First-principles data

- CsCdP3O6 [R3]: GGA-PBEsol Debye characteristic temperature from elastic data 294.6 K
- TiCrNi6 [Pmm2]: GGA-PBEsol calculated band-gap energy 0.00 eV
- InTe$_{2}$ [P$\bar{3}$m1, No. 164], biaxially strained by +0.5% in the (10$\bar{1}$0) plane: r²SCAN density of states within about 0.2 eV of the Fermi energy 0.578 states/eV per atom, mean Fermi speed 7.196 10⁵ m/s, strain-induced change in total energy 0.330 meV atom⁻¹, average in-plane stress (tensile positive) 0.350 GPa
- NbTa$_{3}$Co$_{7}$Cu [P3m1, No. 156]: PET-OMat-S (machine-learned potential) lowest zone-center optical phonon frequency (negative if imaginary) -28.54 cm-1
- Au$_{2}$Al [P6$_{3}$/mmc, No. 194]: BEEF-vdW density of states within about 0.2 eV of the Fermi energy 0.258 states/eV per atom
- ZrSnS$_{2}$Te$_{2}$ [P$\bar{3}$m1, No. 164]: vdW-DF2 density of states within about 0.2 eV of the Fermi energy 0.228 states/eV per atom
- Mo3InO9 [P6mm], +1.2% uniaxial strain along [0001]: r²SCAN avg. transverse strain ε$_{T}$ -0.161 %
- Al$_{7}$As$_{4}$Sb$_{3}$ [R3, No. 146], uniaxial strain ∥ [0001]: +1.6%: DD-RSH-CAM calculated band-gap energy 1.85 eV; vs measured: Al7As4Sb3 (alloy, F-43m): band gap 1.64 eV (film, photocurrent spectrum)
- Cu2ZnSnO4 [P1]: rMS-RPBEl (remark: doubtful: it includes the strain energy of another functional's geometry) formation energy from the elements -0.91 eV atom⁻¹
- Cd$_{2}$LaNi [Cmcm, No. 63], uniaxial strain ∥ [010]: +1.5%: r²SCAN a-axis length 4.276 Å, b lattice parameter 9.953 Å, c 8.181 Å, calculated density 8.059 g/cc, avg. NN distance r$_{NN}$ 2.738 Å, min. Cd–1NN distance 2.764 Å; vs measured: Cd2LaNi (Cmcm): a = 4.272, b = 9.948, c = 8.165 Å (X-ray powder and single-crystal diffraction, on the paper's own axes)
- BeCN2 [I-42d]: mBEEF volume 9.5 A^3/atom
- MoCo$_{3}$ [P$\bar{6}$m2, No. 187]: GGA-PBEsol calculated density 9.674 g/cc, avg. NN distance r$_{NN}$ 2.464 Å, a-axis length 2.583 Å, c 8.104 Å, average Mo-site bond length (12 nearest neighbors) 2.596 Å
- Ta$_{6}$V$_{2}$Pt [Immm, No. 71]: HSE density of states within about 0.2 eV of the Fermi energy 0.633 states/eV per atom
- Sr$_{2}$TeSe$_{2}$ [I4/mmm, No. 139]: vdW-DF-cx directionally averaged hole effective mass (harmonic mean) 0.545 m0
- ordered AlP$_{0.75}$As$_{0.25}$ [R3m, No. 160]: PET-OMat-S+D3(BJ) (machine-learned potential) formation energy from the elements -0.53 eV atom⁻¹
- Mg$_{2}$CdZnTe$_{4}$ [Cm, No. 8]: PET-MAD-S 1.6 (machine-learned potential) formation energy from the elements -0.83 eV atom⁻¹